Benchmark for C8H6FNO (P21)

Volume: calculated: r²SCAN+rVV10 9.6 Å³/atom | expt.: 10.16 Å³/atom (180 K, diffraction)